Computed values

- In2Ga2PSb3 (space group R-3m), neutral In self-interstitial (In_i), 32-atom cell: PBEsol DOS near EF (about ±0.4 eV) 0.442 states/eV per atom
- (100) Zr2TaSi2 surface (space group P4/mbm), 17.1 Å film: vdW-DF-C09 (remark: doubtful: it includes the strain energy of another functional's geometry) surface formation energy 3.0 J m-2
- (10-10) Au2Cu3InSn6 surface (space group P-3m1), 11.2 Å film: HSE06 calculated band gap 0.0 eV
- SmRuGe (space group P4/nmm): PBEsol cell volume per atom 20 Å^3/atom [lab value: SmRuGe (Pnma): volume 19.11 Å³/atom (diffraction)]